C8H20NCl5 (No. 111)
functional: r2SCAN+D4
formation energy per atom: -0.23 eV/atom

Rh2Ni3SrSb3 (No. 63)
functional: GGA-PBE
mass density: 7.96 g cm⁻³
decomposition energy (negative if stable): 37 meV per atom
E_coh per atom: 4.33 eV/atom
D(E_F): 0.57 per eV per atom

KMgCoH6 (C2/m)
functional: GGA-PBE
computed min. direct gap: 2.20 eV

Fe3SbAs2O12 (P21/c)
functional: r2SCAN+U
maximum spin polarization of the current over all directions: 0.0 %
maximal altermagnetic spin-splitting energy: 0.00 eV
mean altermagnetic band splitting: 0.000 eV
altermagnetic (AM) stabilisation energy ΔE = min(E_non-AM) − min(E_AM): -1.0 meV per magnetic atom

Ru3WLu2 (No. 164)
functional: GGA-PBE
formation energy per atom: -0.24 eV/atom

SmTiO3 (Pnma)
functional: r2SCAN fit to orders, mean field
T_C^MFA (total-energy mapping): 156 K

Cu2Tl2O3 (No. 12)
functional: r2SCAN+rVV10
cell volume per atom: 16.5 Å3/atom

AcAgO2 (No. 166)
functional: r²SCAN
formation energy per atom: -2.32 eV/atom

CeNa6O5 (No. 107)
functional: r2SCAN+rVV10
formation energy per atom: -2.03 eV/atom

Mn12NiCl21F5 (No. 1)
functional: r2SCAN+U+rVV10
formation energy per atom: -1.80 eV/atom

WAlO4 (No. 12)
functional: GGA-PBE
magnetic moment: 0.00 μB/atom

Pt3MnSi (No. 129)
functional: GGA-PBE
mass density: 14.47 g cm⁻³
decomposition energy (negative if stable): 15 meV per atom
E_coh per atom: 5.62 eV/atom
D(E_F): 0.31 per eV per atom

AlZnAg3Li (No. 139)
functional: r²SCAN
formation energy per atom: -0.16 eV/atom

K2C2O5 (No. 5)
functional: HSE
computed electronic band gap: 7.10 eV

TlSe-type InGaTe2 (I4/mcm)
functional: r²SCAN
magnetic moment: 0.00 μB/atom

TaBiBa2O6 (No. 87)
functional: HSE
computed min. direct gap: 3.77 eV
measured: TaBiBa2O6 (R-3): band gap = 3.2 eV (film, 40 nm, optical absorption)

double perovskite LuLiCs2Cl6
functional: PBEsol ΔSCF
Stokes shift of the Ce³⁺ emission: 0.13 eV

CoO(OH) (P3m1)
functional: r2SCAN+rVV10
cell volume per atom: 7.6 Å3/atom
measured: CoO(OH) (P63/mmc): volume = 7.77 Å³/atom (diffraction)

TaNi2Se3 (No. 11)
functional: r2SCAN+rVV10
cell volume per atom: 19.2 Å3/atom

Ca5B3C3N3 (No. 160)
functional: r2SCAN+rVV10
magnetic moment: 0.14 μB/atom

Hf6CoSi3 (Immm)
functional: r²SCAN
cell volume per atom: 17.8 Å3/atom

MnLiN2 (No. 122)
functional: r²SCAN
formation energy per atom: -0.41 eV/atom

Al4Pt4Nd3 (No. 71)
functional: GGA-PBE
cell volume per atom: 20.2 Å3/atom

HfLaSbO6 (No. 163)
functional: GGA-PBE
formation energy per atom: -2.68 eV/atom